First-principles data

Calculations on orthorhombic MgAlAsSe (#25) with HSE yield a volume of 24.5 Å^3/atom. Calculations on tetragonal Mg4RhPt (#97) with r²SCAN yield a volume of 18.6 Å^3/atom. With r²SCAN, we obtain for monoclinic Mg5Al6O14 (#12) a volume of 9.4 Å^3/atom. Calculations on CdBi3 (Pm-3m) with r2SCAN+rVV10 yield a volume of 29.3 Å^3/atom. With r²SCAN, we obtain for NbGaSi (I41/amd) a volume of 15.4 Å^3/atom. Calculations on rhombohedral CsHg3Cd3GeAs3Se12 (#146) with r2SCAN+rVV10 yield a volume of 28.7 Å^3/atom. Calculations on monoclinic NaGaSb4 (#7) with r2SCAN+rVV10 yield a volume of 30.0 Å^3/atom. With r2SCAN+rVV10, we obtain for cubic IrAsTe (#198) a volume of 19.7 Å^3/atom. Calculations on orthorhombic CuPt3O4 (#65) with r2SCAN+rVV10 yield a volume of 12.2 Å^3/atom. With r²SCAN, we obtain for monoclinic Cu2CdGeTe2S2 (#5) a volume of 23.9 Å^3/atom. Calculations on hexagonal tricopper antimonide (#194) with r²SCAN yield a volume of 14.6 Å^3/atom. With r²SCAN, we obtain for hexagonal Pd2Be3Si (#194) a volume of 10.8 Å^3/atom. With r²SCAN, we obtain for tetragonal V3B4 (#115) a volume of 8.4 Å^3/atom. As measured, V3B4 (Immm) has a volume of 8.62 Å³/atom (295 K, diffraction). Calculations on monoclinic TlAg2Ga3Al4S12 (#4) with r²SCAN yield a volume of 22.7 Å^3/atom. Calculations on monoclinic NaGeTe2 (#13) with r2SCAN+rVV10 yield a volume of 32.0 Å^3/atom. Calculations on perovskite LiNiH3 with r²SCAN yield a volume of 6.6 Å^3/atom.